{"formula": "Zn4HgTe5", "sg": "R3m, No. 160", "xc": "GGA-PBEsol", "orientationally averaged effective hole mass (harmonic average) [m_e]": 0.149}
{"formula": "RhFe7V4Si4", "sg": "P-43m, No. 215", "xc": "GGA-PBEsol", "cell volume per atom [A^3/atom]": 11.1}
{"formula": "LiCoC4O4", "sg": "P-43m", "case": "at 6 GPa", "experimental value": "LiCoC4O4 (P-43m) at ambient pressure: a = 5.542 Å (crystal structure determination)", "xc": "HSE", "a [Å]": 5.345, "crystallographic density Dx [g cm⁻³]": 1.934, "⟨dNN⟩ [Å]": 1.273, "minimum first-shell coordination distance d_min of Co [Å]": 1.696, "first-shell Co bond distance (max.) [Å]": 1.696, "volumetric change [%]": -11.91}
{"formula": "TiSi", "sg": "Cmmm, No. 65", "case": "+1.5% uniaxial strain along [001]", "experimental value": "unstrained TiSi (Pnma): band gap 0 eV (metallic, no gap)", "xc": "HSE", "calculated energy band gap [eV]": 0.00}
{"formula": "Rb2SiH6", "sg": "Fm-3m, No. 225", "case": "-3% biaxial strain in the (111) plane", "xc": "r²SCAN", "cell volume per atom [A^3/atom]": 14.2}
{"formula": "Pd8Rh", "sg": "I4/mmm, No. 139", "case": "+1.5% biaxial strain in the (001) plane", "xc": "GFN1-xTB (tight binding)", "cell volume per atom [A^3/atom]": 15.7}
{"formula": "Pt2PdCo3", "sg": "Amm2, No. 38", "case": "spins alternating (110) planes", "xc": "GGA-PBEsol", "density of states within about 0.4 eV of the Fermi energy [states/eV per atom]": 1.634, "largest atomic spin magnetic moment [Bohr magnetons]": 1.893}
{"formula": "InAl6Sb7", "sg": "R3", "xc": "HSE", "remark": "doubtful", "electron band mass [m_e]": 0.29}
{"formula": "InGaP2", "sg": "P3m1", "xc": "PET-OMat-S (machine-learned potential)", "cell volume per atom [A^3/atom]": 23.6}
{"formula": "C24H15BiF6O8S8", "sg": "P-1", "xc": "SevenNet-l3i5+D3(BJ) (machine-learned potential)", "heat of formation [eV/atom]": -0.48}
{"formula": "SnMo5", "sg": "Cmmm, No. 65", "xc": "PET-MAD-S 1.6 (machine-learned potential)", "heat of formation [eV/atom]": 0.16}
{"formula": "Fe2I5Br", "sg": "Cm, No. 8", "xc": "r2SCAN+rVV10", "remark": "doubtful", "orientationally averaged effective hole mass (harmonic average) [m_e]": 0.614}